Simulation summary

Compound, Space group, System, Functional, Result, experiment
Cs4Rb2V2O7, P21/c, -, PBE+U, highest spin magnetic moment among all atomic sites 0.940 μB, -
H12CuSnN2O6, P-1, +3% biaxial strain in the (100) plane, r²SCAN+D3(BJ), highest spin magnetic moment among all atomic sites 0.640 μB; strain energy per atom 2.945 meV per atom; mean in-plane stress (negative in compression) 2.477 GPa, -
monoclinic CoCr2O5, P2_1, -, r²SCAN, highest spin magnetic moment among all atomic sites 2.850 μB, -
LiNbO3-type nickel titanium trioxide, -, -, GGA-PBE, highest spin magnetic moment among all atomic sites 1.464 μB, "NiTiO3 (R-3): ordered moment 2.25 μB (powder, for Ni, neutron diffraction)"